Calculated properties

cesium germanium trichloride (R3m) by HSE06@PBE → calculated minimum direct energy gap 1.855 eV
β-silicon nitride, P63/m starting geometry by PBE → calculated minimum direct energy gap 4.410 eV [experimental value: Si3N4 (cubic spinel, Fd-3m): band gap = 4.8 eV (powder, soft X-ray absorption and emission spectroscopy)]
InGaO3 (R-3) by GW (G0W0 from PBE) → calculated minimum direct energy gap 3.278 eV [experimental value: InGaO3 (β-Ga2O3 type, C2/m): band gap = 3.3 eV (approximate)]
PbSn2C3 (P3m1), -1% axial strain in the [0001] direction by r2SCAN → calculated minimum direct energy gap 0.267 eV
Zn6GaAl3O12 (Cm) by r2SCAN → calculated minimum direct energy gap 2.073 eV
orthorhombic perovskite BTO by HSE06 → calculated minimum direct energy gap 4.230 eV [experimental value: BaTiO3 (tetragonal, P4mm): smallest direct gap = 3.05 eV (single crystal, 298 K, from k^2 extrapolation, optical absorption edge)]
boron nitride (P-6m2) by HSE06@PBE → calculated minimum direct energy gap 5.831 eV [experimental value: BN (hexagonal (layered), P63/mmc): smallest direct gap = 6.42 eV (film, 300 K, photocurrent excitation spectroscopy)]
Cd2ZnS3 (I-4m2) by SCAN → calculated minimum direct energy gap 1.664 eV
KLaTi2O6 (Amm2), uniaxial strain ∥ [100]: +3%, transverse dimensions constant by PBEsol → calculated minimum direct energy gap 2.095 eV
GaTe, sheet, -1% biaxial strain in its plane by HSE06@PBE → calculated minimum direct energy gap 2.757 eV
gallium phosphide (R-3m) by PBE+D3(BJ) → calculated minimum direct energy gap 1.195 eV [experimental value: GaP (F-43m): smallest direct gap = 2.74 eV (approximate)]
Ga3Al2P5 (R3m) by PBE → calculated minimum direct energy gap 1.732 eV
NaCsGeF6 (F-43m) by HSE06@PBE → calculated minimum direct energy gap 8.210 eV
BAl5N5P (P3m1), +1.6% axial strain in the [0001] direction by LDA → calculated minimum direct energy gap 1.418 eV
HfZrGe2O8 (Pmmm), with the lattice vectors of HfZrTi2O8 by PBE → calculated minimum direct energy gap 0.712 eV
ZrGe2SiO8 (Cmmm), +1.6% (001) biaxial strain by revPBE → calculated minimum direct energy gap 1.458 eV